First-principles data

(NO2)NbF6 in Cmmm; r²SCAN+rVV10; net magnetic moment: 0.00 μB per atom
GaAs (gallium arsenide); an optimally tuned hybrid (PBE-based); tuned share of exact exchange at short range: 25.4 %; spread of the Wannier function that it's tuned on: 3.66 Å²
Bi15O21(BO3) in P1; r²SCANh; calculated band gap with spin-orbit coupling: 3.37 eV; density: 8.07 g/cm³; energy above competing phases: 31 meV/atom
beta-CsBiS2 in P21/c; r²SCAN+rVV10; density: 5.07 g/cm³; energy above competing phases: 31 meV/atom; cohesive energy: 3.26 eV/atom
monoclinic Nb12WO33; r2SCAN meta-GGA; bulk modulus: 170 GPa
Zr3Bi2Te in Cmcm; r²SCAN+rVV10; formation energy: -0.70 eV per atom
Ta5Re in P4/mmm; r²SCAN+rVV10; shear modulus: 99 GPa; Young's modulus: 261 GPa
YPtGe in Pnma, face: (1 0 1); r2SCAN meta-GGA; share of the equilibrium shape on {101}: 34 %
YSeI in Pmmn; r²SCAN+rVV10; bulk modulus: 21 GPa
Sr2Bi2S5 in P-3m1; DD-r²SCANH with spin-orbit coupling; calculated band gap: 1.66 eV
MgIn2Se4 in R-3m; HSE06+D3; volume: 26.1 Å³ per atom
CuBe2GaTe4 in I-42m; HSE06 hybrid DFT; calculated least direct gap: 2.30 eV
Zr2Cu2In in P42/mnm; r2SCAN meta-GGA (remark: the magnetic order is undecided); net magnetic moment: 0.16 μB per atom
Pt8Ga7Sn8Te in F-43m; r2SCAN meta-GGA; bulk modulus: 112 GPa
Ba2Co3O8 in R-3m; r2SCAN meta-GGA; calculated least direct gap: 0.74 eV
IrAsSe in P213; r2SCAN meta-GGA; net magnetic moment: 0.00 μB per atom
Ag2HgSiSeS3 in Cm; HSE06 hybrid DFT; calculated band gap: 1.34 eV
BaBe(AsO4)F in Cc; r²SCAN+rVV10; density: 4.82 g/cm³; energy above competing phases: -36 meV/atom; cohesive energy: 5.36 eV/atom
NiAuBi2 in P-3m1; r2SCAN meta-GGA; volume: 22.5 Å³ per atom
PrUTe6 in Amm2; r²SCAN+D4; density: 7.53 g/cm³; energy above competing phases: -10 meV/atom; states at Fermi level: 0.59 per eV per atom
Cs2NaVO4 in P21/m; r²SCAN+rVV10; volume: 18.9 Å³ per atom [measured: volume 20.14 Å³/atom (diffraction)]
Ag2Ta4O11 in R-3c; r2SCAN meta-GGA; formation energy: -2.60 eV per atom
Ti2AlN in P63/mmc, neutral Al vacancy; r2SCAN meta-GGA; change of the net moment by a vacancy: 1.33 μB
Sr3V5O12 in Ia-3d, (100) surface; r2SCAN meta-GGA; surface energy: 0.99 J/m²